Task: estimate the PET-MAD-S 1.6 (machine-learned potential) result for YAgSe2 in P-421m.
Answer: compression modulus 55 GPa

Q: What does PET-OMat-S (machine-learned potential) give for Ni6In2N in Fm-3m?
A: The G_VRH is 47.90 GPa, the Young's modulus E in the Hill approximation is 130.2 GPa, the elastic constant C11 is 192.4 GPa, the elastic constant C12 is 134.9 GPa, the elastic constant C44 is 67.44 GPa and the ν_VRH is 0.359.

Task: estimate the r2SCAN result for Hf3V3C5N in P4/mmm.
Answer: volume 11 Å^3/atom

Experiment gives AlSb (zincblende, F-43m) a smallest direct gap of 2.22 eV.
Q: What does SCAN+rVV10 give for aluminum antimonide in P42/mnm?
A: The computed direct gap Eg,dir is 1.146 eV.

Q: What does MACE-MPA-0 (machine-learned potential) give for Ba10CaLa in I4/mmm (-1% biaxial strain in the (100) plane) (remark: without LO-TO splitting)?
A: The highest optical phonon frequency at Γ is 111 1/cm.

Q: What does r2SCAN give for SrRhF6 in R-3 (remark: without LO-TO splitting)?
A: The highest optical phonon frequency at Γ is 600 1/cm.

When unstrained AlAs (zinc blende, F-43m) is measured, the highest zone-centre phonon is 363 cm⁻¹ (Raman).
Task: estimate the PBEsol+D4 result for B3 aluminum arsenide (-1% biaxial strain in the (111) plane) (remark: without LO-TO splitting).
Answer: highest optical phonon frequency at Γ 367 1/cm

Task: estimate the optB86b-vdW result for Y2NiCuC in P4/mmm.
Answer: volume 17 Å^3/atom

Q: What does rev-vdW-DF2 give for TiNbAlC in P63mc (remark: doubtful: it includes the strain energy of another functional's geometry)?
A: The energy difference ΔE with respect to the P-6m2 phase is 1.97 meV per atom.

Task: estimate the r2SCAN+rVV10 result for Pb2BiNbO6 in R3.
Answer: lowest optical-branch frequency at the BZ center (negative for an imaginary mode) 72.86 1/cm

Q: What does r2SCAN+D3(BJ) give for SrBi2O4 in C2/m (+2% uniaxial strain along [001])?
A: The first-shell Bi bond distance (max.) is 2.275 angstrom and the average transverse strain is -0.216 %.

Q: What does r2SCAN give for TiTaPd2Si2 in Amm2 (on the lattice of TiTaNi2Si2)?
A: The DOS near EF (about ±0.2 eV) is 0.548 states/eV per atom.

Task: estimate the PBEsol result for Hf3ZrMo6Cr2 in R3m.
Answer: polycrystalline P-wave velocity 5.255 km s⁻¹, polycrystalline shear wave velocity 2.511 km s⁻¹ and elastic Debye temperature θD 328.2 K

Task: estimate the HSE06 result for Sn7C in Pm (remark: without LO-TO splitting).
Answer: highest optical phonon frequency at Γ 541 1/cm

Q: What does rev-vdW-DF2 give for TaNiTi2 in P4/mmm?
A: The volume is 15 Å^3/atom.

Task: estimate the HSE06 result for Zr2MgIn in Pmmm.
Answer: polycrystalline shear wave velocity 2.649 km s⁻¹ and elastic Debye temperature θD 314.7 K